First-principles data

rhombohedral ScAs$_{3}$S$_{6}$ [R3m, No. 160]; PET-OMAD-S+D3(BJ) (machine-learned potential); elastic constant C44 30.14 GPa; Poisson's ratio (Hill average) 0.244
monoclinic HfZr$_{2}$Ti$_{3}$Al$_{6}$ [C2/m, No. 12]; GGA-PBEsol; bulk modulus 116 GPa
rhombohedral PbMnF$_{6}$ [R-3, No. 148], using the PbReF$_{6}$ cell parameters; HSE (remark: doubtful); computed band gap 4.29 eV
monoclinic Hf$_{3}$TiO$_{8}$ [C2/m, No. 12]; r²SCAN; lowest optical phonon at the zone centre (negative if imaginary) 74.09 cm⁻¹; mean electronic relative permittivity 4.959; long-wavelength refractive index (mean over directions) 2.227
CsGaH2 [Cmcm]; HSE; computed band gap 1.60 eV
tetragonal lutetium tantalate [I-4m2, No. 119]; SCAN (remark: doubtful); mean electron effective mass 0.51 electron masses
tetragonal Rb$_{2}$SeBr$_{4}$ [I4/mmm, No. 139]; HLE17; computed smallest direct gap 2.280 eV
trigonal Fe$_{2}$Ga$_{3}$ [P-3m1, No. 164]; r²SCAN; lattice constant a 4.159 Å; lattice constant c 4.933 Å; density 7.212 g/cm³; mean distance to the nearest neighbour 2.419 Å
triclinic In$_{2}$P$_{2}$S$_{2}$Te$_{5}$Se [P1, No. 1], uniaxially strained by -0.5% along [010]; GGA-PBEsol; volume 30.3 Å³ per atom
orthorhombic Na$_{3}$SbS$_{2}$Se$_{2}$ [Fmm2, No. 42]; PET-OMAD-S (machine-learned potential); volume 24.2 Å³ per atom
trigonal NaLiZnO$_{2}$ [P3m1, No. 156]; DD-RSH-CAM; computed band gap 5.10 eV
B19 MoIr [Pmma, No. 51], (001) biaxial strain, ε = -2%; HSE; volume 14.1 Å³ per atom [expt.: unstrained MoIr (Pmma): volume 14.64 Å³/atom (diffraction)]
rhombohedral Co$_{2}$NiAl$_{2}$ [R3m, No. 160]; GGA-PBEsol; lowest optical phonon at the zone centre (negative if imaginary) 187.0 cm⁻¹
HfNb2 [P-62m]; GAM; density of states within about 0.2 eV of the Fermi level 1.532 states/eV per atom
rhombohedral NiMoF$_{6}$ [R-3, No. 148]; r2SCAN+rVV10; largest spin moment on one atom 1.727 μB
HfZr2NbN4 [Pmmm]; BEEF-vdW; formation energy -1.50 eV per atom
rhombohedral Pb$_{3}$GeSi$_{6}$ [R3m, No. 160]; LAK (remark: doubtful: it includes the strain energy of another functional's geometry); formation energy 0.42 eV per atom
cubic Mg$_{4}$SSe$_{3}$ [Pm-3m, No. 221], under 6 GPa pressure; DD-PBE0; computed smallest direct gap 3.042 eV
tetragonal ScPt$_{2}$Zn [I4/mmm, No. 139], uniaxially strained by -0.75% along [100]; MACE-MPA-0 (machine-learned potential) (remark: without LO-TO splitting); highest zone-center phonon frequency 249 cm⁻¹
rock-salt magnesium selenide, under 6 GPa pressure; GGA-PBEsol; volume 18.7 Å³ per atom
trigonal Mn$_{2}$Ga$_{2}$S$_{5}$ [P-3m1, No. 164]; v2-sregTM (remark: not the ground state; doubtful); density of states within about 0.2 eV of the Fermi level 0.130 states/eV per atom
LiMg2GaS4 [I-42m]; SG4; hole mass (harmonic mean over directions) 0.709 m_e
Ga2Al2As3Sb [Amm2]; r²SCAN; lattice constant a 4.103 Å; lattice constant b 8.207 Å; lattice constant c 11.58 Å; density 4.599 g/cm³; mean distance to the nearest neighbour 2.483 Å
rhombohedral Cd$_{5}$Se$_{2}$Te$_{3}$ [R3m, No. 160]; PET-OMAD-S+D3(BJ) (machine-learned potential); volume 30.6 Å³ per atom
tetragonal BaCa$_{2}$Al [P4/mmm, No. 123]; MACE-MPA-0 (machine-learned potential); elastic constant C44 14.49 GPa; Poisson's ratio (Hill average) 0.229; longitudinal speed of sound in a polycrystal 3.620 km/s; transverse speed of sound in a polycrystal 2.147 km/s; elastic Debye temperature 211.6 K
cubic PdGa [P2$_{1}$3, No. 198]; GGA-PBEsol; resistivity at 300 K 14.0 μΩ cm
monoclinic SrGeAs$_{2}$O$_{8}$ [C2/m, No. 12]; r2SCAN+D3(BJ); computed smallest direct gap 3.903 eV
orthorhombic GeCu$_{2}$O$_{4}$ [Fddd, No. 70]; HISS; computed smallest direct gap 5.016 eV; largest spin moment on one atom 0.793 μB [expt.: GeCu2O4 (I41/amd): ordered moment 0.89 μB (for Cu, roughly, at 2 K, by neutron diffraction, on a powder)]
trigonal RhPtNiAl$_{3}$ [P3m1, No. 156], (0001) biaxial strain, ε = -3%; BEEF-vdW; density of states within about 0.2 eV of the Fermi level 0.515 states/eV per atom; energy relative to the unstrained cell 27.33 meV/atom; mean in-plane stress, positive in tension -10.75 GPa
tetragonal CsRbInGaO$_{4}$ [I-4, No. 82]; mBJ; computed band gap 4.25 eV
alpha-Bi$_{2}$SeO$_{5}$, (001) biaxial strain, ε = +3%; r2SCAN+D3(BJ); lattice constant a 11.70 Å; lattice constant b 16.76 Å; lattice constant c 5.397 Å; density 7.244 g/cm³; mean distance to the nearest neighbour 1.931 Å; shortest distance from Se to its first shell of neighbours 1.695 Å [expt.: Bi2SeO5 (Aem2): a = 11.425, b = 16.244, c = 5.487 Å (293 K, diffraction, on the paper's own axes)]
monoclinic SnSi$_{4}$Ge$_{2}$C [Pm, No. 6], (001) biaxial strain, ε = +1%; HSE; volume 19.7 Å³ per atom